DFT results

DFT (r2SCAN) run on Au2Pd3Sn2 (C2/m), (001) surface, 19.6 Å film finished: surface energy σ = 0.88 J m⁻²
r2SCAN+rVV10 run on Nb₄GeSe₈ (#12), 2D sheet, number of layers: 2 finished: ⟨d_NN⟩ = 2.602 Å, separation of the outermost nuclei along the surface normal = 23.78 Å, average spacing between neighboring layers = 13.35 Å
r2SCAN+SOC run on skutterudite BaPt₄Ge₁₂, copper atom occupying a platinum lattice site, 1 out of 8 (remark: doubtful: it includes the strain energy of another functional's geometry) finished: energy of substitution = 1.70 eV
GW (G0W0@r2SCAN) run on In₂PBi (#122), (110) face, 4.5 Å slab finished: computed minimum vertical band gap = 2.765 eV
DFT (LDA) run on MgZnSe2 (Pmn21), (100) surface, 4.1 Å film finished: ionization potential (IP) = 6.34 eV
DFT-PBEsol run on cadmium telluride (#87) finished: V/N = 40.4 Å³/atom [experiment: CdTe (F-43m): volume 34.01 Å³/atom (diffraction)]
DFT (r2SCAN) run on Ni₃Pd₅Se₈ (#12) finished: density = 7.944 g/cc, ⟨d_NN⟩ = 2.462 Å, a-axis length = 13.70 Å, b lattice parameter = 7.269 Å, unit-cell edge length c = 5.667 Å, interaxial angle β in the conventional cell = 97.02 deg
DFT (r2SCAN) run on Ba₂CdZnO₂S₂ (#156) finished: V/N = 22.7 Å³/atom
DFT-PBEsol run on MgY₃Ir₂ (#123), (110) face, 9.8 Å slab finished: density of states within about 0.2 eV of the Fermi energy = 0.709 states/eV per atom
DFT (r2SCAN) run on Mn2FeGe (P4/mmm), Ti substituting for Mn, 1 in 16 (remark: doubtful: it relaxed to a cell whose proportions differ from the given one's by over 8%) finished: density of states within about 0.4 eV of the Fermi energy = 0.601 states/eV per atom, spin polarization around the Fermi energy = -4.01 %, total spin magnetic moment of the cell = 62.2 Bohr magnetons, maximum local spin moment = 3.239 Bohr magnetons
DFT-PBEsol run on MgY₂Te₄ (#141), copper atom occupying a magnesium lattice site, 1 out of 4 finished: a-axis length = 8.665 Å, unit-cell edge length c = 12.40 Å, mean distance between the dopant and its 4 nearest neighbours = 2.601 Å, atomic volume change ΔΩ/Ω_0 = -2.518 %
DFT (r2SCAN) run on MgCdHg4S6 (Cm) finished: harmonic average of the effective mass of holes over crystal directions = 0.276 m_e, Voigt–Reuss–Hill shear modulus = 15.94 GPa, Young's modulus E in the Hill approximation = 43.86 GPa, enthalpy of mixing ΔH_mix from the Cmc21 end members CdHg₂S₃ and MgHg₂S₃ = 1.084 meV/atom, Poisson's ratio (Voigt–Reuss–Hill average) = 0.376, longitudinal sound velocity v_l (polycrystalline) = 3.605 km/s
DFT-PBEsol run on Cs₂InBiI₆ (#148), (10-10) face, 10.2 Å slab finished: EA = 4.10 eV
AM05 run on MgRuO4 (P2/c), (001) surface, 5.0 Å film finished: surface energy σ = 1.07 J m⁻²
hybrid DFT (HSE06) run on Sr₄GeS₅ (#79), neutral sulfur on the germanium site, 40-site supercell, all Δμ = 0 relative to the elemental phases finished: defect formation enthalpy ΔH_f = 2.04 eV
DFT (r2SCAN) run on K₈Na₃Tl₁₃ (#166), barium atom occupying a potassium lattice site (12-fold site), 1 out of 8 finished: a-axis length = 11.25 Å, unit-cell edge length c = 23.05 Å, mean distance between the dopant and its 12 nearest neighbours = 3.767 Å, atomic volume change ΔΩ/Ω_0 = 0.740 %
hybrid DFT (HSE06) run on CaMgPt₂Al (#119), (100) face, 12.3 Å slab finished: electron work function = 3.62 eV
DFT-PBEsol run on CuGa₄AlO₈ (#216), neutral vacancy on the oxygen sublattice (next to 1 Al and 3 Ga), 28-site supercell, all Δμ = 0 relative to the elemental phases finished: defect formation enthalpy ΔH_f = 5.63 eV
hybrid DFT (HSE06) run on barium nitride hydride (#160), neutral vacancy on the hydrogen sublattice, 28-site supercell, all Δμ = 0 relative to the elemental phases (remark: doubtful: it includes the strain energy of another functional's geometry) finished: defect formation enthalpy ΔH_f = 0.97 eV
hybrid DFT (HSE06) run on Ba2MgF6 (P-3m1), (10-10) surface, 9.9 Å film finished: ionization potential (IP) = 7.29 eV
hybrid DFT (HSE06) run on Au₄Cu₄In (#87) (remark: doubtful: it includes the strain energy of another functional's geometry) finished: heat of formation = -0.06 eV/atom
DFT (LDA) run on CaGa4 (I4/mmm), (100) surface, 8.6 Å film finished: density of states within about 0.2 eV of the Fermi energy = 0.400 states/eV per atom
PBEsol+DMFT run on Zr₅TaCoGa₂ (#8), closely spaced dopants finished: largest lasting magnetic moment of any d shell in the paramagnetic regime = 0.076 Bohr magnetons, maximum instantaneous local moment of a d shell = 1.445 Bohr magnetons
hybrid DFT (HSE06) run on NiZn₂Al₆ (#157), neutral nickel on the aluminum site (4-fold site), 27-site supercell, all Δμ = 0 relative to the elemental phases (remark: doubtful: it includes the strain energy of another functional's geometry) finished: defect formation enthalpy ΔH_f = -0.27 eV
hybrid DFT (HSE06) run on CaY₂SnN (#123), neutral interstitial boron, 30-site supercell, all Δμ = 0 relative to the elemental phases (remark: doubtful: it includes the strain energy of another functional's geometry) finished: defect formation enthalpy ΔH_f = 1.12 eV
MS2 run on NiAs-type magnesium selenide, (11-20) face, 11.5 Å slab finished: computed minimum vertical band gap = 2.828 eV [experiment: bulk MgSe (zincblende, F-43m): band gap 4.0 eV]
PBEsol+DMFT run on CoNi₆Cu (#123) finished: largest lasting magnetic moment of any d shell in the paramagnetic regime = 1.318 Bohr magnetons, maximum instantaneous local moment of a d shell = 1.759 Bohr magnetons
MACE-MPA-0 (machine-learned potential) run on NbSiSb (P4/nmm) finished: lowest zone-center optical phonon frequency (negative if imaginary) = 96.13 1/cm
DFT-PBEsol run on InGa₃NAs₃ (#6) finished: density of states within about 0.4 eV of the Fermi energy = 0.071 states/eV per atom
DFT-PBEsol run on PdGa (#198), (001) face, 9.8 Å slab finished: density of states within about 0.2 eV of the Fermi energy = 0.305 states/eV per atom
DFT (r2SCAN) run on ZrCr₂Al₄ (#139), (101) face, 3.9 Å slab finished: electron work function = 4.43 eV
hybrid DFT (HSE06) run on BaTiO3 (C2221), Y substituting for Ba (site 1 of 2), 1 in 6 (remark: doubtful: it includes the strain energy of another functional's geometry) finished: energy of substitution = 0.22 eV